Simulation summary

1. La2Ga3C (space group Imm2): PET-OMAD-S (machine-learned potential) volume 20.1 Å³ per atom
2. alpha′-Ag3In (space group Pm-3m, #221), +1% strain applied along the [111] axis: DFT-HSE06 (remark: doubtful: the k-mesh, or the interpolation on it, may be too coarse) volume 18.8 Å³ per atom [observed: unstrained Ag3In (Pm-3m): volume 17.79 Å³/atom (diffraction)]
3. tetragonal CuIn2AsTe2 (space group I-4m2, #119): PBEsol+D3 volume 29.0 Å³ per atom
4. Mg2C3 (space group C2/m): DFT-HSE06 volume 10.8 Å³ per atom
5. Ti2Nb3N5 (space group P-6m2): DFT-PBEsol volume 10.2 Å³ per atom
6. trigonal CsAgPbF6 (space group P312, #149): AM05 volume 23.0 Å³ per atom
7. ZrZn5 (space group P2/m): DFT-r2SCAN volume 15.6 Å³ per atom
8. tetragonal K5AuO2Se (space group P4/mmm, #123): BLYP volume 30.6 Å³ per atom
9. Mo6As5P (space group P-62m): DFT-r2SCAN volume 15.9 Å³ per atom
10. CoAsO4 (space group C2/m): rVV10 volume 10.7 Å³ per atom
11. tetragonal ordered In0.5Al0.5N (space group I-42d, #122), -0.5% strain applied along the [001] axis: SevenNet-0 (machine-learned potential) volume 13.1 Å³ per atom
12. tetragonal Ta2CrIr (space group P4/mmm, #123), under biaxial strain of -1.2% in the (001) plane: LAK volume 15.7 Å³ per atom
13. monoclinic In5Ge (space group P2/m, #10): SG4 volume 24.2 Å³ per atom
14. tetragonal AgCu (space group P4/nmm, #129): DFT (LDA) volume 13.5 Å³ per atom
15. orthorhombic Ba4Mg2PtAuSn4 (space group Imm2, #44): DFT-HSE06 volume 33.3 Å³ per atom
16. cubic RuIrGa2 (space group Fm-3m, #225): HISS volume 13.3 Å³ per atom
17. SnGeTiO6 (space group P312): SOGGA11 volume 10.7 Å³ per atom
18. tetragonal MgTaPt2 (space group P4/mmm, #123): r²SCAN+SOC volume 15.8 Å³ per atom
19. orthorhombic HfIrCu (space group Cmcm, #63): DFT-r2SCAN volume 16.1 Å³ per atom
20. rhombohedral Ga7P2Sb5 (space group R3m, #160): DFT-r2SCAN volume 26.3 Å³ per atom
21. orthorhombic BaSrIn4S4Se4 (space group C222, #21), at p = 4 GPa: PET-OMAD-S (machine-learned potential) volume 25.3 Å³ per atom
22. tetragonal Y2O2Te (space group I4/mmm, #139): PET-OMAD-S (machine-learned potential) volume 18.3 Å³ per atom
23. orthorhombic PbCdO2 (space group Pnma, #62), at p = 8 GPa: r²SCAN+SOC volume 15.0 Å³ per atom
24. InGa2AlP4 (space group Amm2): GFN1-xTB (tight binding) volume 22.9 Å³ per atom